DFT results

WReTe4 (P-6m2) / rev-vdW-DF2 / formation energy: 0.09 eV per atom
GeSb₂Te₄, freestanding sheet / MS2 (remark: doubtful) / ionization energy: 4.64 eV
cubic intermetallic LiZn₃ (Fm3̄m) / PET-OMAD-S (machine-learned potential) / volume: 13.4 Å³ per atom
monoclinic FeLiO₈S₂ (C2/m), -1.5% equibiaxial strain in (100) / GGA-PBEsol / volume: 11.2 Å³ per atom
monoclinic GeIr₄Pd₄Si₇ (Pm) / GGA-PBE / calculated band gap: 0.00 eV
rhombohedral GeN₄Si₂ (R3m), uniaxial [11̄00] strain of -1.2% / GGA-PBE / electron effective mass: 0.37 electron masses
VFeSb (F-43m) / GGA-PBE / volume: 16.2 Å³ per atom
tetragonal indium gallium aluminum arsenide In₃Ga₂AlAs₆ (P4̄m2) / GGA-PBEsol / formation energy: -0.26 eV per atom
rhombohedral NNa₂NbO₆ (R32) / GLLB-SC / calculated band gap: 4.34 eV
β-GaSe (P6₃/mmc) / vdW-DF-cx / volume: 24.9 Å³ per atom; vs experimental value: volume = 24.13 Å³/atom (diffraction)
TaNbP2 (Fmm2) / GGA-PBE / formation energy: -1.00 eV per atom
A15 CoV₃, -0.8% equibiaxial strain in (001) / GGA-PBE (remark: doubtful) / density of states within about 0.2 eV of the Fermi level: 0.759 states/eV per atom
TaVC2 (P-6m2) / GGA-PBE (remark: doubtful) / mean Fermi velocity: 3.618 10⁵ m/s
tetragonal neodymium iron silicide NdFeSi (P4/nmm), -4.5% equibiaxial strain in (001) / MACE-MPA-0 (machine-learned potential) / volume: 18.6 Å³ per atom
rhombohedral ordered PbS₀.₂₅Se₀.₇₅ (R3̄m) / SevenNet-0 (machine-learned potential) / volume: 29.3 Å³ per atom
GeSb₂SeTe₃, freestanding sheet / LDA (remark: doubtful) / electron affinity: 4.47 eV
Y2InAlN4 (P2/m) / PET-OMAD-S (machine-learned potential) (remark: without LO-TO splitting) / highest zone-center phonon: 622 cm⁻¹
Pd6AlBi (P4/mmm), -1% uniaxial strain along [001] / GGA-PBEsol / mean transverse strain: 0.389 %
cubic barium calcium titanium oxide BaCaTi₂O₆ (Fm3̄m), +1.5% equibiaxial strain in (111) / r²SCAN / volume: 12.4 Å³ per atom
orthorhombic intermetallic Ag₄CuPdIn₂ (Pmm2) / r²SCAN / volume: 17.2 Å³ per atom
Li3W4O12 (Im-3m) / LDA (remark: doubtful: it includes the strain energy of another functional's geometry) / formation energy: -2.52 eV per atom
hexagonal niobium rhenium sulfide NbReS₄ (P6̄m2), at a pressure of 1 GPa / LDA / density of states within about 0.2 eV of the Fermi level: 0.743 states/eV per atom
monoclinic hafnium vanadium oxide HfVO₄ (Pc) / SevenNet-0 (machine-learned potential) / shear modulus (Hill average): 63.32 GPa / Young's modulus (Hill average): 170.9 GPa / Poisson's ratio (Hill average): 0.350 / longitudinal speed of sound in a polycrystal: 6.094 km/s / transverse speed of sound in a polycrystal: 2.930 km/s / elastic Debye temperature: 440.8 K
hexagonal lithium selenide LiSe (P6₃/mmc) / GW (G0W0 from PBE) (remark: doubtful: the k-mesh, or the interpolation on it, may be too coarse) / calculated smallest direct gap: 1.095 eV